DFT results

AcGaF6 in R-3m, No. 166, at 8 GPa | PET-MAD-S 1.6+D3(BJ) (machine-learned potential) (remark: without LO-TO splitting) | highest Γ-point phonon frequency 652 cm⁻¹
Sm2ZnGa in P4/mmm, No. 123 | HSE06 | net spin moment 2.8 μB per atom
Ni6Ge2Si in P-62m, No. 189, ε_biax = +2% in the (0001) plane, all other strains zero | r2SCAN | DOS near EF (about ±0.2 eV) 0.333 states/eV per atom
PrNiO3 in R-3c | PBEsol | volume per atom 11 Å³ per atom; vs experimental value: PrNiO3 (Pnma): volume = 11.09 Å³/atom (diffraction)
Zr6Al2GaN3 in C2/m, No. 12 | r2SCAN | DOS near EF (about ±0.4 eV) 0.353 states/eV per atom | maximum phonon frequency at Γ (simulation cell) 512.6 cm⁻¹ | mixing enthalpy with respect to R-3m Zr2GaN and R-3m Zr2AlN 4.231 meV atom⁻¹
Cs2Na2SIBr in I4mm, No. 107 | r2SCAN | ΔEf -1.6 eV/atom
Zr6InZn in Pm-3, No. 200 | PBEsol | room-temperature resistivity 29 μΩ cm
Ta2Ni in I4/mmm, No. 139 | N12 | volume per atom 15 Å³ per atom; vs experimental value: Ta2Ni (I4/mcm): volume = 15.69 Å³/atom (diffraction)
YScO2S in P4mm | PBEsol | volume per atom 17 Å³ per atom
Ca2Ag3AuIn2 in P-4m2 | MACE-MPA-0 (machine-learned potential) | volume per atom 22 Å³ per atom
ZrWTiN2 in Cc | r2SCAN | ΔEf -1.2 eV/atom
Hg2Mg4SeTe5 in P3m1, No. 156, uniaxially strained by -0.8% along [11-20] | r2SCAN | lowest zone-center optical phonon frequency (negative if imaginary) 15.75 cm⁻¹
ordered Hg0.4Zn0.6S0.8Se0.2 in R3m, No. 160 | PBEsol (remark: without LO-TO splitting) | highest Γ-point phonon frequency 327 cm⁻¹
ordered Sn0.25Si0.75 in P-4m2, No. 115, at 1 GPa | PBEsol (remark: without LO-TO splitting) | highest Γ-point phonon frequency 463 cm⁻¹
CsLiO2Cl in Cm, No. 8 | HSE06 | DOS near EF (about ±0.2 eV) 0.209 states/eV per atom | Voigt–Reuss–Hill shear modulus 5.23 GPa | VRH Young's modulus 14.14 GPa | Poisson's ratio from the Hill-averaged bulk and shear moduli 0.353 | isotropic aggregate VP 2.845 km/s | shear sound speed (polycrystalline) 1.357 km/s
MoIr3 in P63/mmc, No. 194 | r²SCAN+rVV10 | ΔEf -0.4 eV/atom
TiTaCr4 in F-43m, No. 216, +2% biaxial strain parallel to (110) | r2SCAN | mass density 8.818 g cm⁻³ | average nearest-neighbor distance 2.548 Å | minimum first-shell distance around Ti 2.817 Å | distance from titanium to the furthest atom in its first coordination sphere 3.023 Å | lattice strain perpendicular to the (110) planes -1.861 %
fluorite-type PtSn2 in Fm-3m | BEEF-vdW | volume per atom 24 Å³ per atom; vs experimental value: volume = 22.25 Å³/atom (diffraction)
ordered Sn0.5Ge0.25Si0.25O2 in Imm2, No. 44 | PBEsol | calculated smallest direct gap 1.677 eV
SrIn5 in P6/mmm, No. 191, shear strain of +1.12% between the [11-20] and [0001] directions | r2SCAN | average nearest-neighbor distance 3.158 Å | minimum first-shell distance around In 3.005 Å | distance from indium to the furthest atom in its first coordination sphere 3.935 Å
Nb3V2Cr in Cmmm, No. 65, +1.2% biaxial strain parallel to (001) | rMS-RPBEl (remark: doubtful: it relaxed to a cell whose proportions differ from the given one's by over 8%) | volume per atom 16 Å³ per atom
ZrCu3NiGa in R3m, No. 160 | WC (remark: doubtful: it includes the strain energy of another functional's geometry) | mixing enthalpy with respect to F-43m ZrNi4Ga and F-43m ZrCu4Ga -40.65 meV atom⁻¹
Ti2N in Pnnm, on the lattice of Hf2N | r2SCAN | lowest zone-center optical phonon frequency (negative if imaginary) 98.86 cm⁻¹
Ge5Sb3 in Pm-3m, No. 221 | LAK | volume per atom 24 Å³ per atom